{"compound": "SrZnAsF", "system": "thin film exposing the (100) face, about 8 Å thick", "method": "DFT-PBEsol", "electron affinity χ [eV]": 2.59}
{"compound": "ramsdellite TiO2", "space_group": "Pnma", "system": "(100) surface, 14.1 Å film", "method": "DFT-PBEsol", "electron affinity χ [eV]": 5.28, "experiment": "TiO2 (rutile, P42/mnm): electron affinity 4 eV (single crystal, derived from Au barrier height, assuming effective mass 9 m0, Au Schottky barrier)"}
{"compound": "disodium hexachloropalladate", "space_group": "R-3", "system": "2D sheet, 2 layers", "method": "rVV10", "electron affinity χ [eV]": 6.31}
{"compound": "GaGe2Sb (110)", "space_group": "I-42d", "system": "4.2 Å film", "method": "r2SCAN+SOC", "electron affinity χ [eV]": 4.71}
{"compound": "KAuC2 (110)", "space_group": "P4/mmm", "system": "12.0 Å film", "method": "DFT-PBEsol", "electron affinity χ [eV]": 3.13}
{"compound": "CdGe2O5 (010)", "space_group": "P-1", "system": "9.9 Å film", "method": "SOGGA", "electron affinity χ [eV]": 5.01}
{"compound": "indium orthoniobate (110)", "space_group": "C2/m", "system": "11.1 Å film", "method": "HISS", "electron affinity χ [eV]": 2.84}
{"compound": "InZnVF6", "space_group": "P312", "system": "(11-20) surface, 8.0 Å film", "method": "HISS", "electron affinity χ [eV]": 3.31}
{"compound": "Hf4ZrS10", "space_group": "C2/m", "system": "sheet, 1 layer", "method": "DFT (LDA)", "electron affinity χ [eV]": 5.48}
{"compound": "YInI6", "space_group": "C2", "system": "2D sheet, 1 layer", "method": "HISS", "electron affinity χ [eV]": 4.41}
{"compound": "CuCdGaS3", "space_group": "Cm", "system": "(010) surface, 3.8 Å film", "method": "DFT-PBEsol", "electron affinity χ [eV]": 3.68}
{"compound": "ZnAs2F12", "space_group": "P-1", "system": "2D sheet, 2 layers", "method": "DFT (LDA)", "electron affinity χ [eV]": 6.45}
{"compound": "KBiTe2 (11-20)", "space_group": "R-3m", "system": "6.8 Å film", "method": "DFT-PBEsol", "electron affinity χ [eV]": 3.57}
{"compound": "Ba3Cu2O5 (010)", "space_group": "Immm", "system": "4.0 Å film", "method": "BEEF-vdW", "electron affinity χ [eV]": 3.36}
{"compound": "In2Ga2BAs5 (010)", "space_group": "Cm", "system": "5.9 Å film", "method": "DFT-HSE06", "electron affinity χ [eV]": 4.65}
{"compound": "RbCaBrI2", "space_group": "P21/m", "system": "(010) surface, 4.6 Å film", "method": "PBEsol+D3(BJ)", "electron affinity χ [eV]": 2.36}
{"compound": "HfSeHBr", "space_group": "R3m", "system": "2D sheet, 2 layers", "method": "r2SCAN+SOC", "remark": "doubtful", "electron affinity χ [eV]": 5.24}
{"compound": "MgSc2SnO6", "space_group": "P-3m1", "system": "(10-10) surface, 8.7 Å film", "method": "DFT (LDA)", "electron affinity χ [eV]": 4.30}
{"compound": "ordered Hf0.6Ti0.4S2", "system": "2D sheet", "method": "DFT-PBEsol", "electron affinity χ [eV]": 5.64}
{"compound": "ordered Mg0.5Hg0.5Te (11-20)", "space_group": "P3m1", "system": "6.9 Å film", "method": "DFT-r2SCAN", "electron affinity χ [eV]": 3.69}
{"compound": "lanthanum oxide bromide", "system": "thin film exposing the (101) face, about 14 Å thick, with Bi for the outermost La", "method": "DFT-PBEsol", "electron affinity χ [eV]": 3.14}
{"compound": "CsRbPtC2 (11-20)", "space_group": "P3m1", "system": "11.0 Å film", "method": "MS2", "electron affinity χ [eV]": 0.97}
{"compound": "stannous selenide", "space_group": "P21/m", "system": "2D sheet, 1 layer", "method": "DFT-r2SCAN", "remark": "doubtful: the cells may differ in a second way, such as a distortion that only some of them made, so their differences needn't come from the stated change", "electron affinity χ [eV]": 3.23, "experiment": "SnSe (orthorhombic (GeS-type, Pnma)): electron affinity 4.03 eV ((100) face, photoemission plus optical absorption)"}
{"compound": "ordered Ga0.4Al0.6N (001)", "space_group": "I4/mmm", "system": "10.3 Å film", "method": "DFT-PBEsol", "electron affinity χ [eV]": 2.46}
{"compound": "hafnon (hafnium(IV) silicate)", "system": "(110)-oriented surface, 7.0 Å film", "method": "vdW-DF-C09", "electron affinity χ [eV]": 3.57}
{"compound": "MgCuP (110)", "space_group": "F-43m", "system": "10.2 Å film", "method": "DFT-HSE06", "electron affinity χ [eV]": 3.13}
{"compound": "VCdI4", "system": "neutral vacancy on the vanadium sublattice in a sheet, 36-atom cell", "method": "DFT-r2SCAN", "electron affinity χ [eV]": 5.59}
{"compound": "TlHfSe2Cl", "space_group": "P21/m", "system": "(010) surface, 11.3 Å film", "method": "DFT-HSE06", "electron affinity χ [eV]": 3.58}
{"compound": "Ag4SbSe4 (110)", "space_group": "C2/m", "system": "7.4 Å film", "method": "DFT-PBEsol", "electron affinity χ [eV]": 5.29}
{"compound": "ordered HgSe0.5Te0.5 (100)", "space_group": "P-4m2", "system": "11.2 Å film", "method": "DFT-PBEsol", "electron affinity χ [eV]": 4.70}
{"compound": "MgV2O2F8", "system": "neutral vacancy on the fluorine sublattice (site 2 of 3) in a sheet, 26-atom cell", "method": "LDA+U", "remark": "doubtful", "electron affinity χ [eV]": 6.97}
{"compound": "Sb6Se4Te5", "space_group": "C2/m", "system": "2D sheet, 2 layers", "method": "TASK", "electron affinity χ [eV]": 4.11}